{"compound": "Pt3Fe", "space_group": "P4/mmm", "method": "GGA-PBE", "average DOS within approximately ±0.4 eV of the Fermi level [states/eV per atom]": 0.954, "highest spin moment of any atom [μB]": 3.344, "lab value": "Pt3Fe (phase not stated): ordered moment = 3.3 μB (for Fe)"}
{"compound": "Cd2MgSe3", "space_group": "P3m1", "method": "GGA-PBEsol", "lattice constant a [Å]": 4.268, "unit-cell parameter c [Å]": 10.41, "mass density [g cm⁻³]": 4.914, "mean NN distance [Å]": 2.600, "shortest bond length from Cd to its first coordination sphere [Å]": 2.624, "maximum first-shell bond length around cadmium [Å]": 2.632}
{"compound": "Ga4Sn3Pb", "space_group": "I-42m", "system": "at 1 GPa", "method": "GGA-PBEsol", "computed bandgap [eV]": 0.0}
{"compound": "ZrS2", "space_group": "P-3m1", "system": "on the lattice of TiS2", "method": "vdW-DF-cx", "remark": "without LO-TO splitting", "highest Γ-point phonon frequency [cm-1]": 378, "lab value": "unstrained ZrS2 (1T trigonal, P-3m1): highest zone-centre phonon = 334 cm⁻¹ (300 K, micro-Raman spectroscopy)"}
{"compound": "Rh2O3(II)-type diindium trioxide", "method": "GGA-PBE", "computed minimum direct energy gap [eV]": 0.835, "lab value": "In2O3 (Ia-3): band gap = 2.7 eV"}
{"compound": "manganese monoselenide", "space_group": "P6_3/mmc", "system": "using the MnTe cell parameters", "method": "GGA-PBE", "mean NN distance [Å]": 2.851, "mean distance between the selenium site and the 6 closest atoms [Å]": 2.851}
{"compound": "titanium(II) selenide", "space_group": "P6_3/mmc", "system": "using the TiTe cell parameters", "method": "GGA-PBEsol", "mean NN distance [Å]": 2.755, "mean distance between the selenium site and the 6 closest atoms [Å]": 2.755}
{"compound": "Sc2Ge2Te5", "space_group": "P-3m1", "method": "HSE", "computed minimum direct energy gap [eV]": 1.068}
{"compound": "SnSi2O6", "space_group": "C222", "method": "GGA-PBE", "remark": "without LO-TO splitting", "highest Γ-point phonon frequency [cm-1]": 1145}
{"compound": "Ti2Pt2GeSi", "space_group": "Pmn21", "system": "-0.5% uniaxial strain along [010]", "method": "GGA-PBEsol", "computed bandgap [eV]": 0.0}
{"compound": "Ta2Nb5C7", "space_group": "C2/m", "system": "on the lattice of Ta2Nb5N7", "method": "GGA-PBEsol", "computed bandgap [eV]": 0.0}
{"compound": "Mo3Si5C8", "space_group": "P3m1", "system": "+1.5% biaxial strain in the (0001) plane", "method": "LDA", "average DOS within approximately ±0.4 eV of the Fermi level [states/eV per atom]": 0.411, "strain energy [meV/atom]": 6.108, "half-trace of the in-plane stress tensor (compression negative) [GPa]": 6.801}